{"compound": "Ga3In5Te4Se4", "space_group": "Cm", "system": "freestanding sheet, N = 2 layers", "method": "LDA", "remark": "doubtful", "conduction band minimum below the vacuum level [eV]": 4.50}
{"compound": "Al3Sc4N7", "space_group": "Cm", "system": "neutral Sc-site vacancy (V_{Sc}) (site 2 of 4), relative to the pure elements, supercell of 42 atoms", "method": "GGA-PBEsol", "remark": "doubtful", "E_form [eV]": 8.99}
{"compound": "Ta2Mo5", "space_group": "R-3m", "method": "r2SCAN+SOC", "computed bandgap energy [eV]": 0.00}
{"compound": "Mn3Sr2As2O2 (100)", "space_group": "I4/mmm", "system": "film 3.9 angstroms in thickness", "method": "GGA-PBEsol", "surface energy γ [J/m^2]": 1.20}
{"compound": "MnLiCs2O4", "space_group": "Cmc2_1", "system": "Re dopant on a Mn site (Re_{Mn}), 1 out of 4", "method": "GW (G0W0 from r2SCAN)", "computed largest eigenvalue gap in the neighborhood of the Fermi level [eV]": 3.856, "computed gap between the highest occupied and lowest unoccupied levels [eV]": 3.856}
{"compound": "Nb4Ta2C3N3", "space_group": "P-3m1", "system": "O dopant on a N site (O_{N}) (next to 6 Ta), 1 out of 12", "method": "HSE", "substitution energy [eV]": -1.07}
{"compound": "BiMg5 (10-10)", "space_group": "R32", "system": "film 4.8 angstroms in thickness", "method": "GGA-PBEsol", "surface energy γ [J/m^2]": 0.64}
{"compound": "Hf2PdNi3Al2", "space_group": "P3m1", "system": "(11-20) surface, 4.1 Å film", "method": "HSE", "average DOS within approximately ±0.2 eV of the Fermi level [states/eV per atom]": 0.544}
{"compound": "Ni3V", "space_group": "P6_3/mmc", "method": "r²SCAN", "mean atomic volume [Å³ per atom]": 10.9, "observed": "Ni3V (I4/mmm): volume = 11.14 Å³/atom (diffraction)"}
{"compound": "Sn2Pt9Sb", "space_group": "P4/mmm", "method": "r2SCAN+SOC", "average DOS within approximately ±0.4 eV of the Fermi level [states/eV per atom]": 0.411}
{"compound": "SnMgC2O6", "space_group": "R-3", "system": "neutral O-site vacancy (V_{O}), calculated in a cell of 40 atoms", "method": "HSE", "computed largest eigenvalue gap in the neighborhood of the Fermi level [eV]": 3.804, "computed gap between the highest occupied and lowest unoccupied levels [eV]": 3.804}
{"compound": "CoTiSi", "space_group": "P-62m", "system": "Ag dopant on a Co site (Ag_{Co}), 1 out of 9", "method": "LDA", "average DOS within approximately ±0.4 eV of the Fermi level [states/eV per atom]": 0.756}
{"compound": "Zn4Mg8Sr", "space_group": "C2/m", "system": "neutral Mg interstitial (Mg_{i}), calculated in a cell of 26 atoms", "method": "mBEEF", "average DOS within approximately ±0.4 eV of the Fermi level [states/eV per atom]": 0.344}
{"compound": "ZrLaTe3 (100)", "space_group": "C2/m", "system": "film 12.6 angstroms in thickness", "method": "r2SCAN+SOC", "work function φ [eV]": 3.79}
{"compound": "AuV2S4", "space_group": "Imm2", "method": "r²SCAN", "remark": "doubtful: two programs disagree under PBEsol", "extinction coefficient k at 589 nm": 2.435}
{"compound": "Nb6PtGe", "space_group": "Pm-3", "system": "neutral Nb-on-Ge antisite, 32-atom cell, from the pure elements", "method": "SOGGA11", "remark": "doubtful: it includes the strain energy of another functional's geometry", "E_form [eV]": 0.67}
{"compound": "GaCrSe3", "space_group": "P2_1/m", "system": "freestanding sheet, 1-layer slab", "method": "HISS", "IP [eV]": 6.26}
{"compound": "AlSc2YC", "space_group": "P4/mmm", "method": "r²SCAN", "remark": "doubtful: the average over energy may be far from the value at the Fermi level itself, and can even change the other way", "average DOS within approximately ±0.4 eV of the Fermi level [states/eV per atom]": 0.294}
{"compound": "scheelite-type SrMoO4", "space_group": "I41/a", "method": "LDA", "ΔHf [eV atom⁻¹]": -2.96, "observed": "formation enthalpy = -370.3 kcal/mol, or -2.676 eV/atom (298 K)"}
{"compound": "TiO2 (001)", "space_group": "Pnma", "system": "film 13.6 angstroms in thickness", "method": "r²SCAN", "conduction band minimum below the vacuum level [eV]": 3.87, "observed": "TiO2 (phase not stated): electron affinity = 4.1 eV"}
{"compound": "SnAuSb (001)", "space_group": "Pbca", "system": "film 19.7 angstroms in thickness", "method": "r²SCAN", "work function φ [eV]": 4.76}
{"compound": "Mg2HfCu9", "space_group": "R-3m", "system": "Pt substituting for Cu (site 1 of 3), 1 in 36", "method": "HISS", "average DOS within approximately ±0.4 eV of the Fermi level [states/eV per atom]": 0.374}
{"compound": "D019 Ir3Mo (10-10)", "system": "film 14.2 angstroms in thickness", "method": "LDA", "average DOS within approximately ±0.2 eV of the Fermi level [states/eV per atom]": 0.783}
{"compound": "CuRu2O6", "space_group": "P4_2/mnm", "system": "neutral H interstitial (H_{i}), relative to the pure elements, supercell of 36 atoms", "method": "PET-OMAD-S (machine-learned potential)", "E_form [eV]": -1.00}
{"compound": "NbBiBa2O6", "space_group": "C2/m", "method": "r²SCAN", "mean atomic volume [Å³ per atom]": 15.8}
{"compound": "Ca4SrS5", "space_group": "C2/m", "system": "neutral S-site vacancy (V_{S}) (next to 5 Ca and 1 Sr), calculated in a cell of 30 atoms", "method": "r²SCAN", "computed largest eigenvalue gap in the neighborhood of the Fermi level [eV]": 2.341, "computed gap between the highest occupied and lowest unoccupied levels [eV]": 0.421}
{"compound": "ZnCd2Te3", "space_group": "Cc", "method": "HSE", "ΔHf [eV atom⁻¹]": -0.59}
{"compound": "K2NiF4-type ZrBa2O4", "system": "Ag dopant on a Zr site (Ag_{Zr}), 1 out of 5", "method": "WC", "remark": "doubtful: it includes the strain energy of another functional's geometry", "substitution energy [eV]": 11.45}
{"compound": "SrGe2Br6", "space_group": "C2/m", "method": "LDA", "remark": "doubtful: it includes the strain energy of another functional's geometry", "ΔHf [eV atom⁻¹]": -1.35}
{"compound": "Y6AsN2S2 (110)", "space_group": "C2/m", "system": "film 10.6 angstroms in thickness", "method": "r2SCAN+D3(BJ)", "work function φ [eV]": 2.78}
{"compound": "AlIn2NAs2 (100)", "space_group": "I-4m2", "system": "film 4.0 angstroms in thickness", "method": "optPBE-vdW", "computed direct gap Eg,dir [eV]": 0.442}
{"compound": "Rb2CoO3", "space_group": "Cmce", "method": "r²SCAN", "remark": "not the ground state; doubtful", "mean atomic volume [Å³ per atom]": 19.0}